## B2 RhY
GGA-PBE results
mean atomic volume: 20.3 Å3/atom
experiment: volume 19.77 Å³/atom (diffraction)